With r2SCAN, we obtain for chalcopyrite silver gallium sulfide (+2.4% biaxial strain parallel to (100)) a volume of 21.8 Å³/atom. Experimentally, unstrained AgGaS2 (I-42d) has a volume of 21.15 Å³/atom (diffraction).

With r2SCAN+SOC, we obtain for molybdenum trioxide (space group P6/mmm, no. 191) a volume of 10.6 Å³/atom. As measured, MoO3 (Pnma) has a volume of 12.69 Å³/atom (diffraction).

Calculations on C22H18O2 (space group P-1, no. 2) (3 GPa) with SevenNet-l3i5+D3(BJ) (machine-learned potential) yield a volume of 7.7 Å³/atom. Experiment gives C22H18O2 (P-1) at ambient pressure a volume of 9.35 Å³/atom (100 K, diffraction).

Calculations on Li2Au2La (space group I4/mmm, no. 139) (-1.6% biaxial strain parallel to (001)) with r2SCAN yield a volume of 20.9 Å³/atom.

Calculations on Cd3PbS3Se (space group R3m, no. 160) (4 GPa) with N12 yield a volume of 26.0 Å³/atom.

With HSE06, we obtain for HgAg3Ti4Zr4 (space group I4mm, no. 107) a volume of 19.4 Å³/atom.

With r2SCAN, we obtain for Ir5Ta4P5 (space group I-4, no. 82) (4 GPa) a volume of 17.5 Å³/atom.

Calculations on Ni4Hf8As3P (space group Cm, no. 8) with SevenNet-l3i5 (machine-learned potential) yield a volume of 17.1 Å³/atom.

Calculations on RhNiMnTa (space group I-4m2, no. 119) (under uniaxial strain of -0.75% in the [001] direction) with PET-OMat-S (machine-learned potential) yield a volume of 13.9 Å³/atom.

With r2SCAN, we obtain for Li2MgNi3H9 (space group P-3m1) a volume of 6.8 Å³/atom.

With BEEF-vdW, we obtain for SrAuSn2Ge (space group I4mm) a volume of 27.1 Å³/atom.

Calculations on Zr2Cu4Te5S (space group Cm, no. 8) (+3% biaxial strain parallel to (001)) with r2SCAN yield a volume of 25.4 Å³/atom.

With PBEsol, we obtain for Cr5Ta (space group Cmmm, no. 65) a volume of 12.3 Å³/atom.

With HSE06, we obtain for Ga2MnSbO8 (space group Cmmm, no. 65) (15 GPa) a volume of 9.6 Å³/atom.

Calculations on ZnPt2Co (space group P4mm, no. 99) with r2SCAN yield a volume of 13.9 Å³/atom.

Calculations on Zn2Ir2La (space group I4/mmm, no. 139) with vdW-DF2 yield a volume of 20.6 Å³/atom.

Calculations on Ni5VAs (space group P4/mmm, no. 123) with HSE06 (remark: doubtful) yield a volume of 12.1 Å³/atom.

Calculations on NiAu6Ta (space group P4/mmm, no. 123) with PBEsol yield a volume of 16.5 Å³/atom.

With PBEsol, we obtain for delta-gallium oxide a volume of 10.0 Å³/atom. Experimentally, Ga2O3 (C2/m) has a volume of 10.44 Å³/atom (273 K, diffraction).

With r2SCAN, we obtain for Sr4N2BrI (space group R-3m, no. 166) a volume of 25.9 Å³/atom.

With PBEsol, we obtain for Ir3Si4 (space group C2/m, no. 12) a volume of 15.3 Å³/atom.

Calculations on C2H10N2O5 (space group P21212) (at 8 GPa) with HSE06+D3(BJ) yield a volume of 6.6 Å³/atom. In experiments on C2H10N2O5 (P21212) at ambient pressure, the volume is 8.27 Å³/atom (diffraction).

With r2SCAN+rVV10, we obtain for C22H12S4 (space group P-1, no. 2) (2 GPa) a volume of 9.7 Å³/atom. Experiment gives C22H12S4 (P-1) at ambient pressure a volume of 10.92 Å³/atom (93 K, diffraction).

With MACE-MPA-0+D3(BJ) (machine-learned potential), we obtain for PNO2F6 (space group C2/m, no. 12) (1 GPa) a volume of 12.0 Å³/atom.

Calculations on Co2NbGe (space group Fm-3m, no. 225) with r2SCAN yield a volume of 13.1 Å³/atom.

With PBEsol, we obtain for Sc5As4Se (space group I4/m, no. 87) a volume of 19.8 Å³/atom.

With SevenNet-0 (machine-learned potential), we obtain for Al5GaPBi2Sb3 (space group Cm, no. 8) a volume of 29.4 Å³/atom.

With r2SCAN, we obtain for PtIn2 (space group I4/mcm, no. 140) a volume of 20.5 Å³/atom. Experiment gives PtIn2 (Fm-3m) a volume of 21.37 Å³/atom (diffraction).

With r2SCAN, we obtain for InZn3Y4 (space group R-3m, no. 166) a volume of 23.7 Å³/atom.

Calculations on PtPdY3La2 (space group P-1, no. 2) (-0.75% biaxial strain parallel to (001)) with PET-OMat-S (machine-learned potential) yield a volume of 28.2 Å³/atom.

With rev-vdW-DF2, we obtain for Ca2Al2Te5 (space group P-3m1) (+0.8% biaxial strain in the (0001) plane) a volume of 33.2 Å³/atom.

With vdW-DF-cx, we obtain for molybdenum diphosphide (space group Cmc2_1, no. 36) a volume of 14.7 Å³/atom.